| Compound | Symmetry | Method | Result | experimental value |
|---|---|---|---|---|
| titanium chromium germanide TiCrGe | P-62m | r2SCAN | bulk modulus 119 GPa | - |
| cerium manganese iron boride CeMnFeB6 | Pmmm | r2SCAN | volume 9.1 Å³/atom | - |
| KCaGd2Y3O5Cl6 | Cm | r2SCAN | energy of formation -3.08 eV/atom | - |
| sodium copper oxide NaCu2O2 | Pnma | r2SCAN | calculated band gap 0.99 eV | optical gap = 2.25 eV (for light polarised along the Cu²⁺ chains, between 7 and 300 K, by spectroscopic ellipsometry, on a single crystal) |